{"compound": "NaPrZn7Al", "space_group": "Pmm2", "method": "DFT-r2SCAN", "remark": "4f levels left out", "computed electronic band gap [eV]": 0.0}
{"compound": "Cd2Sn3O8", "space_group": "P4_332", "method": "DFT-r2SCAN", "computed electronic band gap [eV]": 2.0}
{"compound": "Bi4O5Cl2", "space_group": "P2_1/c", "method": "DD-r2SCANH with spin-orbit coupling", "computed electronic band gap [eV]": 4.3, "experimental value": "Bi4O5Cl2 (phase not stated): optical gap 2.38 eV (powder, direct, Tauc plot, UV-vis diffuse reflectance)"}
{"compound": "pyrochlore Er2Sn2O7", "method": "DFT-HSE06", "remark": "4f levels left out", "computed electronic band gap [eV]": 4.5}
{"compound": "SrY2S4", "space_group": "Pnma", "method": "an optimally tuned hybrid with spin-orbit coupling", "computed electronic band gap [eV]": 3.4, "experimental value": "band gap 3.1 eV (orthorhombic)"}
{"compound": "Cu4TiSe4", "space_group": "P-43m", "method": "DFT-HSE06", "computed electronic band gap [eV]": 2.1, "experimental value": "smallest direct gap 1.35 eV (cubic, Cu-disordered, powder, UV-Vis spectrophotometry)"}
{"compound": "LiTbSe2", "space_group": "R-3m", "method": "DFT-r2SCAN", "remark": "4f levels left out", "computed electronic band gap [eV]": 1.9}
{"compound": "CrFe11Si4", "space_group": "P4mm", "method": "DFT-r2SCAN", "computed electronic band gap [eV]": 0.0}
{"compound": "Pb3SnTe4", "space_group": "P4/mmm", "method": "r2SCAN+rVV10", "remark": "without spin-orbit coupling", "computed electronic band gap [eV]": 0.5}
{"compound": "PbSi3O8", "space_group": "P3_221", "method": "DFT-HSE06", "computed electronic band gap [eV]": 3.8}
{"compound": "Y2Ni2Hg", "space_group": "Cmmm", "method": "DFT-r2SCAN", "computed electronic band gap [eV]": 0.0}
{"compound": "SnWO4", "space_group": "Pnna", "method": "DFT-HSE06", "computed electronic band gap [eV]": 1.9, "experimental value": "band gap 1.7 eV (α, orthorhombic)"}
{"compound": "Zn2Sn2SbAs3", "space_group": "C2", "method": "DFT-HSE06", "computed electronic band gap [eV]": 0.5}
{"compound": "Ag2HgGeSe4", "space_group": "I-4", "method": "DFT-HSE06", "computed electronic band gap [eV]": 0.8}
{"compound": "2H-MoSe2", "method": "DD-r2SCANH with spin-orbit coupling", "computed electronic band gap [eV]": 1.3, "experimental value": "band gap 1.1 eV (2H, indirect)"}
{"compound": "Ca3Ge2P4", "space_group": "P2_1/c", "method": "DD-r2SCANH with spin-orbit coupling", "computed electronic band gap [eV]": 1.5}
{"compound": "ordered AgCd0.5Zn1.5GaS4", "space_group": "P-4", "method": "r2SCAN+rVV10", "computed electronic band gap [eV]": 1.9}
{"compound": "Sc4NCl5", "space_group": "C2/m", "method": "vdW-DF3-opt2", "computed electronic band gap [eV]": 0.0}
{"compound": "ordered Ba0.5Ca0.5Dy2O4", "space_group": "Pmc2_1", "method": "PBE0", "remark": "4f levels left out", "computed electronic band gap [eV]": 5.7}
{"compound": "LiNdTi2O6", "space_group": "Pmc2_1", "method": "DFT-HSE06", "remark": "4f levels left out", "computed electronic band gap [eV]": 4.7}
{"compound": "CdTe", "space_group": "R3m", "method": "DFT-HSE06", "computed electronic band gap [eV]": 1.5, "experimental value": "CdTe (F-43m): band gap 1.56 eV (0 K)"}
{"compound": "Be2SnSiAs4", "space_group": "I-4", "method": "DFT-HSE06", "computed electronic band gap [eV]": 1.3}
{"compound": "Pb2(SO4)F2", "space_group": "C2/c", "method": "DFT-HSE06", "computed electronic band gap [eV]": 5.1}
{"compound": "Bi2SnTe4", "space_group": "R-3m", "method": "DFT-HSE06", "remark": "without spin-orbit coupling", "computed electronic band gap [eV]": 0.8}